Computed values

Ca₃V₂O₇ [I4/mmm]
functional: OFR2
average volume per atom: 11.2 Å³ per atom

Nb, +1.6% equibiaxial strain in (110), other strain components zero
functional: optB88-vdW
calculated band-gap energy: 0.00 eV
measured: unstrained Nb (Im-3m): band gap 0 eV (a metal, no gap)

Cs₂La₂TeSe₃ [P3m1]
functional: r²SCAN
electron effective mass: 0.61 m_0

RuIn₂ [Fddd]
functional: MVS
average DOS within approximately ±0.2 eV of the Fermi level: 0.108 states/eV per atom

Cd₅MgS₃Se₃ [P3m1]
functional: r²SCAN
electron effective mass: 0.15 m_0

GaSc₃N₃As [P3m1]
functional: PET-MAD-S 1.6 (machine-learned potential)
remark: without LO-TO splitting
highest phonon wavenumber at q = 0 (without LO–TO splitting): 632 cm^-1

Y₂HgAl [P4/mmm]
functional: PET-OMat-S (machine-learned potential)
single-crystal elastic constant C44: 49.91 GPa
polycrystalline Poisson's ratio ν (Hill average): 0.285
aggregate compressional wave velocity V_P: 3.929 km/s
aggregate shear-wave velocity V_S: 2.154 km/s
Debye temperature from elastic constants: 245.5 K

ZrCr₆Ge₆ [P6/mmm], -0.75% strain applied along the [0001] axis
functional: r²SCAN
average volume per atom: 13.7 Å³ per atom

HfWTi₂Si₄ [Pmm2], pressurized to 9 GPa
functional: PBEsol
average volume per atom: 14.4 Å³ per atom

GaAlAsSb [P3m1]
functional: r²SCAN
formation energy from the elements: -0.31 eV per atom

BaCa₅ZrO₈ [Immm]
functional: rigid-ion Morse (force field)
shear modulus (VRH average): 49.71 GPa
Young's modulus (Voigt–Reuss–Hill average): 125.9 GPa
polycrystalline Poisson's ratio ν (Hill average): 0.266
aggregate compressional wave velocity V_P: 6.276 km/s
aggregate shear-wave velocity V_S: 3.543 km/s
Debye temperature from elastic constants: 469.9 K

Sn4ZnSe2Te3 [R3m], on the lattice of Sn4CdSe2Te3
functional: HSE06
calculated minimum direct band gap: 0.712 eV

SrCaMgPAs [Cmc2₁]
functional: GLLB-SC
electron effective mass: 0.38 m_0

InNbO₄ [C2/c]
functional: PBEsol
average volume per atom: 11.6 Å³ per atom
measured: InNbO4 (P2/c): volume 11.96 Å³/atom (diffraction)

Nb₆MoMn [Pmmm]
functional: PBEsol
average DOS within approximately ±0.4 eV of the Fermi level: 0.866 states/eV per atom
energy relative to the ordered I4/mmm structure: -2.311 meV/atom

TiCu₄Al₃ [P4/mmm]
functional: PET-OMat-S (machine-learned potential)
remark: doubtful: it relaxed to a cell whose proportions differ from the given one's by over 8%
formation energy from the elements: -0.20 eV per atom

Zn4SSe2Te [Pmm2], at 4 GPa
functional: WC
calculated minimum direct band gap: 1.191 eV

Pt₂Al [I4/mmm]
functional: OFR2
average DOS within approximately ±0.2 eV of the Fermi level: 0.347 states/eV per atom
mean Fermi velocity ⟨v_F⟩: 8.909 10⁵ m/s

Rb2LaYO4 [P2/m]
functional: HSE06
formation energy from the elements: -2.75 eV per atom

HfZr₂CoNi₂Al₃ [Amm2], ε_biax = +1% in the (001) plane
functional: SOGGA
average volume per atom: 15.5 Å³ per atom

YAgAl [C2/m]
functional: PBEsol
remark: without LO-TO splitting
highest phonon wavenumber at q = 0 (without LO–TO splitting): 324 cm^-1

Cs2AgGeBr5Cl [I4mm], on the lattice of Cs2AgPbBr5Cl
functional: LAK
average DOS within approximately ±0.2 eV of the Fermi level: 0.169 states/eV per atom

Ti₂NbCo₆Ni₃ [R3m], ε_biax = +1% in the (112̄0) plane
functional: r²SCAN
average DOS within approximately ±0.4 eV of the Fermi level: 0.958 states/eV per atom
energy relative to the unstrained structure: 3.139 meV/atom
mean in-plane stress (negative in compression): 4.291 GPa

KAgGaBO4 [I-4]
functional: r²SCAN
formation energy from the elements: -1.79 eV per atom

InSeCl [P3m1]
functional: rev-vdW-DF2
calculated minimum direct band gap: 1.506 eV

Ag₄In₄Se₅S₃ [P1], ε_biax = +1% in the (001) plane
functional: GW (G0W0 from r2SCAN)
calculated minimum direct band gap: 0.948 eV

Cu₅NiSn₂ [R3m]
functional: HSE06
average DOS within approximately ±0.2 eV of the Fermi level: 0.229 states/eV per atom

InAl3AsPSb2 [I212121]
functional: MACE-MPA-0 (machine-learned potential)
remark: without LO-TO splitting
highest phonon wavenumber at q = 0 (without LO–TO splitting): 365 cm^-1

HfSnPtSe6 [P3m1]
functional: GW (G0W0 from r2SCAN)
calculated band-gap energy: 0.73 eV

RuCoSi [P4/nmm], ε_biax = +1.5% in the (001) plane
functional: r²SCAN
average DOS within approximately ±0.2 eV of the Fermi level: 0.751 states/eV per atom
spin polarization around the Fermi energy: 7.59 %
maximum local spin moment: 0.928 μ_B

C8H10P2 [P21/c], at 1 GPa
functional: rVV10
average volume per atom: 9.9 Å³ per atom

CrFe2Cu [I4/mmm]
functional: MACE-MPA-0 (machine-learned potential)
average volume per atom: 11.9 Å³ per atom